Computed values

According to MACE-MPA-0 (machine-learned potential), Ba2YLuO5 in P1 has a shear modulus (Hill average) of 40.74 GPa, a Young's modulus (Hill average) of 106.1 GPa, a highest zone-centre vibration of the computed cell of 608.6 cm⁻¹, an energy of mixing from Ba2Lu2O5 and Ba2Y2O5 in the Ima2 structure of -0.519 meV/atom, a Poisson's ratio (Hill average) of 0.302 and a longitudinal speed of sound in a polycrystal of 4.852 km/s. When Ag (P63/mmc) is measured, the volume is 17.81 Å³/atom (diffraction). At the BLYP level, hcp silver in #194 shows a volume of 19.5 Å³/atom. At the HSE06 level, HfIrCuAl in #216 shows an elastic constant C44 of 59.63 GPa, a Poisson's ratio (Hill average) of 0.388, a longitudinal speed of sound in a polycrystal of 4.405 km/s, a transverse speed of sound in a polycrystal of 1.886 km/s and an elastic Debye temperature of 255.3 K. In the lab, Ga4PAs3 (alloy, F-43m) shows a band gap of 1.72 eV (film, photoluminescence). At the SCAN level, Ga4PAs3 in Amm2 (on the lattice of In4PAs3) shows a calculated band gap of 0.00 eV. At the LDA level, CsCl-type cobalt monosilicide shows a density of states within about 0.2 eV of the Fermi level of 0.996 states/eV per atom, a mean Fermi velocity of 2.576 10⁵ m/s, a spin polarisation near the Fermi level of -29.50 % and a largest spin moment on one atom of 0.225 μB. According to PET-OMAD-S (machine-learned potential), MgAg2Cu in I4/mmm has a lowest optical phonon at the zone centre (negative if imaginary) of 93.12 cm⁻¹. According to vdW-DF-C09, Sc3Pt2Mg in #123 has a formation energy of -0.88 eV/atom. According to DD-RSH-CAM, CaAg2GeS4 in #23 (uniaxial [100] strain of +1.5%) has a calculated smallest direct gap of 2.288 eV. At the optB86b-vdW level, Fe2Ni in #227 shows a volume of 11.4 Å³/atom. According to PET-OMat-S (machine-learned potential), K2NaGaI4 in #10 has a volume of 41.1 Å³/atom. According to HSEsol+SOC, CsKO2Cl in Cm has a density of states within about 0.2 eV of the Fermi level of 0.801 states/eV per atom. According to PBEsol, WRh2 in #71 (remark: without LO-TO splitting) has a highest zone-center phonon frequency of 227 cm-1. At the HSE06 level, BaY in #164 shows a volume of 44.6 Å³/atom. According to HSE06, Ti4CoCuAl4 in #38 has a density of states within about 0.4 eV of the Fermi level of 0.479 states/eV per atom, a shear modulus (Hill average) of 80.53 GPa, a Young's modulus (Hill average) of 200.1 GPa, a highest zone-centre vibration of the computed cell of 348.8 cm⁻¹, a Poisson's ratio (Hill average) of 0.243 and a longitudinal speed of sound in a polycrystal of 7.051 km/s. At the PBEsol level, ScGaO3 in #148 shows a volume of 10.6 Å³/atom. According to r²SCAN, CaMgZn2Bi2N6 in #1 (remark: doubtful: the gap is so narrow that the bands may be inverted) has a hole mass (harmonic mean over directions) of 0.664 m_e. According to PBEsol, ZnSiP2 in P-4m2 has a volume of 18.7 Å³/atom. According to PET-OMat-S+D3(BJ) (machine-learned potential), Sr4TeS3 in #221 has a shear modulus (Hill average) of 30.19 GPa, a Young's modulus (Hill average) of 74.35 GPa, a highest zone-centre vibration of the computed cell of 196.6 cm⁻¹, an energy of mixing from SrS and SrTe in the Fm-3m structure of 85.34 meV/atom, a Poisson's ratio (Hill average) of 0.231 and a longitudinal speed of sound in a polycrystal of 4.623 km/s. At the MS-PBEl level, antiperovskite Fe3PdN shows a density of states within about 0.2 eV of the Fermi level of 0.666 states/eV per atom, a spin polarisation near the Fermi level of -75.05 % and a largest spin moment on one atom of 2.750 μB. At the r²SCAN level, ThSF2 in Pmmn shows a volume of 16.3 Å³/atom. According to optB86b-vdW, Cu3PSe4 in P-43m (remark: doubtful: it includes the strain energy of another functional's geometry) has a formation energy of -0.09 eV/atom. At the HSE06 level, In2AlP2As in #8 (at a pressure of 0.5 GPa) shows a lowest optical phonon at the zone centre (negative if imaginary) of 48.24 cm⁻¹. At the MACE-MPA-0 (machine-learned potential) level, Sr2NbO4 in I4/mmm (-1% uniaxial strain along [110]) shows a lowest optical phonon at the zone centre (negative if imaginary) of 57.62 cm⁻¹. At the r2SCAN+D3(BJ) level, ScHBr2 in #194 (same cell size and shape as LuHBr2) shows a lowest optical phonon at the zone centre (negative if imaginary) of 14.39 cm⁻¹. At the WC level, silver gallium telluride in #160 shows a density of states within about 0.2 eV of the Fermi level of 0.265 states/eV per atom and a mean Fermi velocity of 3.467 10⁵ m/s. According to HSEsol, tetragonal scheelite bismuth vanadate in #88 has a calculated band gap of 3.29 eV. According to AM05, Ca2Mg3Cu in #166 has a lowest optical phonon at the zone centre (negative if imaginary) of 67.28 cm⁻¹. At the LDA level, HgMgSe2 in Pmc21 shows a calculated band gap of 0.50 eV. At the Stillinger-Weber (force field) level, Hg4ZnS5 in #119 shows a bulk modulus of 72 GPa. According to PBEsol, Ra3SrTe4 in #65 has a volume of 43.2 Å³/atom. According to HSE06, InGa2Al3As6 in P3m1 (+3% biaxial strain in the (0001) plane) has a strain normal to the (0001) plane of -1.192 %. At the MACE-MPA-0 (machine-learned potential) level, Rh2Zn4GeSi in #187 shows a formation energy of -0.33 eV/atom.